DFT results

Calculations on a sheet of Mo2S3Te (space group Pmc21) (1 layer) with rVV10 yield a calculated band-gap energy of 1.31 eV.
Calculations on a (010)-oriented film of Pt5In (roughly 8 Å in thickness, corresponding to a {110} face of the cubic parent) with DFT-r2SCAN yield a calculated band-gap energy of 0.00 eV.
With DFT-r2SCAN, we obtain for the (11-20) KLi2AcBi2 surface (space group #164) (slab thickness = 7.3 Å) a calculated band-gap energy of 0.82 eV.
With DFT-r2SCAN, we obtain for the (110) surface of Ta3Nb4Rh (space group P4/mmm) (4.6 Å film) a calculated band-gap energy of 0.00 eV.
Calculations on the (010) lanthanum indium oxide surface (space group #11) (slab thickness = 8.2 Å) with rVV10 yield a calculated band-gap energy of 2.40 eV.
Calculations on a freestanding sheet of ordered GaTe0.5S0.5 (space group #12) (layer number N = 1) with HSE06+D3 yield a calculated band-gap energy of 2.19 eV.
With DFT (LDA), we obtain for the (110) MgAgBi surface (space group #216) (slab thickness = 7.0 Å) a calculated band-gap energy of 0.00 eV.
With HISS, we obtain for the (010) NbVO5 surface (space group #11) (slab thickness = 7.4 Å) a calculated band-gap energy of 4.16 eV.
With DD-PBE0, we obtain for ilmenite-type zinc metagermanate a calculated band-gap energy of 4.77 eV.
With HSEsol, we obtain for NbW2S3Te3 (space group #8) a calculated band-gap energy of 0.00 eV.
Calculations on Mo2ReSSe5 (space group #8) with r2SCAN+SOC yield a calculated band-gap energy of 0.00 eV.
With DFT (LDA), we obtain for YZrN2 (space group #166) a calculated band-gap energy of 0.00 eV.
Calculations on stannous sulfide (space group #11) with DFT-PBEsol yield a calculated band-gap energy of 0.22 eV. As measured, SnS (Pnma) has a band gap of 1.01 eV (powder, diffuse reflectance spectroscopy).
With HISS, we obtain for the (010) surface of HfTiSi2O8 (space group Immm) (9.4 Å film) a calculated band-gap energy of 3.27 eV.
Calculations on the (100) ordered GaAs0.5Sb0.5 surface (space group #31) (slab thickness = 10.4 Å) with HISS yield a calculated band-gap energy of 1.42 eV. Experiment gives bulk GaAs0.5Sb0.5 (alloy, F-43m) a band gap of 0.81 eV.
With DFT-r2SCAN, we obtain for the (100) surface of TaMnPt2 (space group I4/mmm) (3.9 Å film) a calculated band-gap energy of 0.00 eV.